[HSE06] Al2AsSCl (Pmm2): calculated direct gap E_g^dir = 1.75 eV, calculated E_g (with SOC) = 1.61 eV
[HSE06] CdIn4Sb4S (R3m): calculated direct gap E_g^dir = 0.29 eV, calculated E_g (with SOC) = 0.00 eV
[r²SCAN+rVV10] Zn8Se3S5 (I-43m): calculated direct gap E_g^dir = 2.33 eV
[r²SCANh] Rb5Ti3ON5 (Ima2): calculated direct gap E_g^dir = 2.98 eV, density ρ = 3.78 g/cm³, decomposition energy (negative if stable) = 27 meV per atom
[HSE06] K2Cu2PtS4 (C2/m): calculated direct gap E_g^dir = 0.71 eV, calculated E_g (with SOC) = 0.37 eV
[r2SCAN] KSrLaV2O8 (R3m): calculated direct gap E_g^dir = 3.81 eV
[HSE06] Ba2(PO4)I (P21/c): calculated direct gap E_g^dir = 5.52 eV
[HSE06] TiGe2O6 (P321): calculated direct gap E_g^dir = 4.32 eV, density ρ = 5.61 g/cm³
[HSE06] BaSc2Se4 (Pnma): calculated direct gap E_g^dir = 1.79 eV, calculated E_g (with SOC) = 1.68 eV
[HSE06] BeO (Fm-3m): calculated direct gap E_g^dir = 10.64 eV; vs observed: BeO (P63mc): band gap = 10.4 eV
[r²SCAN+rVV10] CsAcTi2O6 (Pm-3m): calculated direct gap E_g^dir = 2.21 eV
[r2SCAN] Li2CdSiO4 (Pmn21): calculated direct gap E_g^dir = 3.74 eV
[HSE06] Zn2AsBr (I-42d): calculated direct gap E_g^dir = 2.30 eV, calculated E_g (with SOC) = 2.18 eV
[HSE06] Ca3CdO4 (Pm-3m): calculated direct gap E_g^dir = 3.45 eV, calculated E_g (with SOC) = 2.61 eV, density ρ = 4.54 g/cm³, decomposition energy (negative if stable) = 1 meV per atom
[HSE06] Sr10O(AsO4)6 (P-6): calculated direct gap E_g^dir = 3.48 eV, calculated E_g (with SOC) = 3.48 eV
[HSE06] NaGdI4 (P2/m): calculated direct gap E_g^dir = 3.42 eV
[HSE06] CsLiWO4 (Cc): calculated direct gap E_g^dir = 6.27 eV, calculated E_g (with SOC) = 6.27 eV
[HSE06] HgMnTe2 (P-4m2): calculated direct gap E_g^dir = 1.53 eV, calculated E_g (with SOC) = 1.36 eV
[r²SCAN+rVV10] KBa5SiAsO2 (Pmn2_1): calculated direct gap E_g^dir = 0.23 eV
[HSE06+D3] ordered Mg0.75Cd0.25Te (I-42m): calculated direct gap E_g^dir = 3.00 eV, calculated E_g (with SOC) = 2.71 eV, density ρ = 4.45 g/cm³, decomposition energy (negative if stable) = 53 meV per atom; vs observed: Mg0.75Cd0.25Te (alloy, F-43m): band gap = 2.8 eV (film)
[vdW-DF-cx] Ta(SeO3)F3 (R-3): calculated direct gap E_g^dir = 4.27 eV
[HSE06] BiNbO5 (P2_1/c): calculated direct gap E_g^dir = 0.73 eV
[HSE06] In2SeS2 (P-3m1): calculated direct gap E_g^dir = 1.99 eV
[HSE06] SnTe (Cmcm): calculated direct gap E_g^dir = 0.86 eV; vs observed: SnTe (NaCl type, Fm-3m): band gap = 0.18 eV (300 K)
[HSE06] Cs2HfI4Br2 (C2/m): calculated direct gap E_g^dir = 3.11 eV, calculated E_g (with SOC) = 2.95 eV
[r2SCAN] TlV3O8 (P2_1/m): calculated direct gap E_g^dir = 1.98 eV
[HSE06] CdHPO3 (R-3): calculated direct gap E_g^dir = 5.58 eV, calculated E_g (with SOC) = 5.30 eV
[HSE06] Ca3Ag3Mg4F17 (Pmc2_1): calculated direct gap E_g^dir = 4.52 eV
[r²SCAN+rVV10] NaMgAl13Te20 (P1): calculated direct gap E_g^dir = 1.81 eV
[HSE06] B3SeS2 (C2/m): calculated direct gap E_g^dir = 4.24 eV, density ρ = 2.88 g/cm³
[HSE06] Ga2Al5IrO12 (P-1): calculated direct gap E_g^dir = 3.59 eV, calculated E_g (with SOC) = 3.33 eV
[r²SCAN+U] schafarzikite-type NiSb2O4: calculated direct gap E_g^dir = 2.44 eV